Computed values

Within r2SCAN meta-GGA, magnesium germanium nitride [R-3m, rhombohedral] (biaxially strained by -1% in the (10-10) plane) is found to have a volume of 9 A^3/atom. Within HSE06 hybrid DFT, Nb2IrRh intermetallic [P4/mmm, tetragonal] (remark: doubtful: it includes the strain energy of another functional's geometry) is found to have a formation energy from the elements of -0.6 eV atom⁻¹. LiScAuAl intermetallic [F-43m, cubic] was studied in DFT (PBEsol), where its theoretical electronic band gap equals 0.4 eV. Within PET-OMat-S (machine-learned potential), Zn2InNO2 [Cmc21] is found to have a volume of 14 A^3/atom. Within DFT (PBEsol), the titanium molybdenum tantalum silicide TiMo2TaSi4 [Pmm2, orthorhombic] (+3% strain applied along the [010] axis) is found to have a volume of 15 A^3/atom. Within r2SCAN+rVV10, HgCN2 [P21/c] (-2.4% uniaxial strain along [001]) is found to have a volume of 15 A^3/atom. In experiments on unstrained HgCN2 (P21/c), the volume is 15.25 Å³/atom (diffraction). CuAu2Zn intermetallic [P4mm, tetragonal] was studied in r2SCAN meta-GGA, where its crystal density equals 14.36 g/cc, its mean nearest-neighbor separation equals 2.620 angstrom, its a equals 3.161 angstrom, its c lattice constant equals 6.051 angstrom and its avg. NN distance at the Cu site (12 neighbors) equals 2.762 angstrom. the barium lanthanum titanium oxide BaLa2TiO6 [C2/m, monoclinic] was studied in r2SCAN+D3(BJ)-ATM, where its formation energy from the elements equals -3.4 eV atom⁻¹. Cs3KAu2AsP [Pm] (+2% biaxial strain in the (001) plane) was studied in r2SCAN+SOC, where its theoretical electronic band gap equals 1.0 eV. In3Ga3As4Sb2 [P3m1, trigonal] was studied in DFT-LDA (remark: doubtful: it includes the strain energy of another functional's geometry), where its formation energy from the elements equals -0.2 eV atom⁻¹. the silver gallium tin oxide AgGaSnO4 [I-4, tetragonal] was studied in RPA@r2SCAN, where its formation energy from the elements equals -1.4 eV atom⁻¹. Cu2In intermetallic [P4/nmm, tetragonal] was studied in HSE06 hybrid DFT, where its formation energy from the elements equals 0.0 eV atom⁻¹. Measurements on Cu2In (η, P63/mmc) find a formation enthalpy of -0.0829 eV/atom. Within r2SCAN meta-GGA, Nb3V2Zn intermetallic [Cmmm, orthorhombic] is found to have a volume of 16 A^3/atom. Ti3In intermetallic [P4/mmm, tetragonal] was studied in r2SCAN meta-GGA, where its formation energy from the elements equals -0.1 eV atom⁻¹. Within HSEsol, L21 Co2FeSi (-1.2% strain applied along the [001] axis) is found to have a volume of 11 A^3/atom. Within HLE16, HfRhBi [F-43m] (remark: doubtful: the gap is so narrow that the bands may be inverted) is found to have a hole conductivity effective mass (directional harmonic mean) of 0.190 m0. wurtzite InP [P63mc] (-1.6% uniaxial strain along [11-20]) was studied in GFN1-xTB (tight binding) (remark: without LO-TO splitting), where its maximum zone-center phonon frequency (no LO-TO splitting) equals 340 cm^-1. In the lab, unstrained InP (zincblende, F-43m) shows a highest zone-centre phonon of 308.2 cm⁻¹ (4.2 K, quoted from earlier work). Within r2SCAN meta-GGA, GaAl4N2As3 [R3m, rhombohedral] (biaxially strained by -0.75% in the (0001) plane) is found to have an a of 3.621 angstrom, a c lattice constant of 45.65 angstrom, a crystal density of 4.137 g/cc, a mean nearest-neighbor separation of 2.148 angstrom, a shortest N–X distance (X in the first shell) of 1.875 angstrom and a maximum first-shell N–neighbour separation r_max of 2.147 angstrom. Within r2SCAN meta-GGA, Y2C3N6 [C2/m, monoclinic] (biaxially strained by -2.4% in the (001) plane) is found to have a theoretical electronic band gap of 2.7 eV. Within DFT (PBEsol), the scandium indium sulfide ScInS2 [P63/mmc, hexagonal] (-4.5% biaxial strain parallel to (0001), zero out-of-plane strain) is found to have a theoretical electronic band gap of 0.0 eV. Within DFT (PBEsol), the strontium titanium tin oxide Sr3Ti2SnO9 [P-3m1, trigonal] (-1.2% strain applied along the [11-20] axis) (remark: without LO-TO splitting) is found to have a maximum zone-center phonon frequency (no LO-TO splitting) of 832 cm^-1. CsRbCdZn2O4 [Cm, monoclinic] was studied in DFT (PBEsol) (remark: doubtful), where its hole conductivity effective mass (directional harmonic mean) equals 1.712 m0. Within r2SCAN meta-GGA, the aluminum iridium fluoride AlIrF6 [R-3, rhombohedral] is found to have a VRH shear modulus G of 43.69 GPa, a VRH-averaged elastic modulus E of 103.7 GPa, a highest phonon frequency at q = 0 for the cell used in the calculation of 674.7 cm^-1, an alloy formation enthalpy from the R-3c parent compounds IrF3 and AlF3 of 39.90 meV atom⁻¹, a longitudinal sound velocity v_l (polycrystalline) of 4.301 km s⁻¹ and a S-wave velocity of the polycrystalline material of 2.670 km s⁻¹. Within vdW-DF-cx, Pt4Si3Ge [Pm] (-3% uniaxial strain along [001], other dimensions held) is found to have a theoretical electronic band gap of 0.0 eV.